{"formula": "O1-NiO₂", "xc": "rVV10", "remark": "doubtful: it relaxed to a cell whose proportions differ from the given one's by over 8%", "V/N [Å^3/atom]": 10.0}
{"formula": "SrSeO4", "sg": "I41/a", "case": "-2.25% biaxial strain in the (001) plane", "xc": "PET-MAD-S 1.6 (machine-learned potential)", "V/N [Å^3/atom]": 13.5, "experiment": "unstrained SrSeO4 (P21/c): volume = 14.52 Å³/atom (diffraction)"}
{"formula": "tetragonal BaZnBiF", "sg": "P4/nmm", "xc": "r2SCAN+D3(BJ)", "V/N [Å^3/atom]": 24.6}
{"formula": "tetragonal Ta₃Co", "sg": "P4/mmm", "xc": "SOGGA", "V/N [Å^3/atom]": 15.7}
{"formula": "TiPtSi", "sg": "P63mc", "xc": "LAK", "V/N [Å^3/atom]": 15.6}
{"formula": "Ga2AlAs2Sb5", "sg": "R3m", "xc": "DFT-LDA", "V/N [Å^3/atom]": 28.8}
{"formula": "trigonal KLi₂LaP₂", "sg": "P3̄m1", "xc": "HSE06 hybrid DFT", "V/N [Å^3/atom]": 23.1}
{"formula": "CaCuO2", "sg": "P4/mmm", "xc": "DFT (PBEsol)", "V/N [Å^3/atom]": 11.5}
{"formula": "trigonal BeZnS₂", "sg": "P3m1", "xc": "WC", "V/N [Å^3/atom]": 16.7}
{"formula": "tetragonal Ga₄BAs₅", "sg": "I4̄m2", "case": "+2% uniaxial strain along [100]", "xc": "r2SCAN meta-GGA", "V/N [Å^3/atom]": 21.0}
{"formula": "tetragonal Pb₄SnS₅", "sg": "I4/mmm", "xc": "HSEsol", "V/N [Å^3/atom]": 25.3}
{"formula": "cubic V₇Ge", "sg": "Pm3̄", "xc": "PET-OMat-S (machine-learned potential)", "V/N [Å^3/atom]": 13.5}
{"formula": "tetragonal Zr₂AgSi", "sg": "P4/mmm", "xc": "DFT-LDA", "V/N [Å^3/atom]": 17.5}
{"formula": "L12 PtCu₃", "xc": "rev-vdW-DF2", "V/N [Å^3/atom]": 12.7}
{"formula": "trigonal BaV₂PdO₈", "sg": "P3̄", "case": "+1% biaxial strain in the (11-20) plane", "xc": "r2SCAN meta-GGA", "V/N [Å^3/atom]": 14.4}
{"formula": "trigonal VHfMoC₃", "sg": "P3̄m1", "xc": "PET-OMAD-S (machine-learned potential)", "V/N [Å^3/atom]": 10.3}